crystal & space group & case & functional & remark & highest phonon wavenumber at q = 0 (without LO–TO splitting) [1/cm] & lab value \\
\hline
zinc-blende BeSe & F-43m & at 4 GPa & DFT-PBEsol & without LO-TO splitting & 544 & BeSe (F-43m): highest zone-centre phonon = 501 cm⁻¹ (film, Raman scattering) \\
trigonal CaZn$_{2}$Sb$_{2}$ & #164 & - & DFT-PBEsol & without LO-TO splitting & 185 & - \\